Calculations on BaAg2GeSSe3 (space group Cm, No. 8) (-1.5% uniaxial strain parallel to [100]) with hybrid DFT (HSE06) yield a computed band gap of 1.1 eV.
With hybrid DFT (HSE06), we obtain for intermetallic Nb2AlMo (space group Fm-3m, No. 225) a computed band gap of 0.0 eV.
With DFT (r2SCAN), we obtain for PbGe3Te4 (space group Pm, No. 6) (remark: doubtful: the cells may differ in a second way, such as a distortion that only some of them made, so their differences needn't come from the stated change) a computed band gap of 0.7 eV.
Calculations on Pb3Mg2Se5 (lead magnesium selenide) (space group R-3m, No. 166) (+1% biaxial strain parallel to (11-20)) with hybrid DFT (HSE06) yield a computed band gap of 0.7 eV.
Calculations on Sc4CAs2 (space group I4/mmm) with OFR2 yield a computed band gap of 0.0 eV.
With hybrid DFT (HSE06), we obtain for lithium orthovanadate (space group P2/c, No. 13) (-1% uniaxial strain parallel to [010]) a computed band gap of 3.7 eV. Experiment gives unstrained Li3VO4 (Pmn21) an optical gap of 3.87 eV (single crystal, UV-visible transmission edge).
With hybrid DFT (HSE06), we obtain for Sr3HfFe2O9 (space group P4/mmm) a computed band gap of 0.0 eV.
Calculations on niobium monosulfide (space group P-6m2, No. 187) (+1% biaxial strain parallel to (10-10)) with HSEsol yield a computed band gap of 0.0 eV.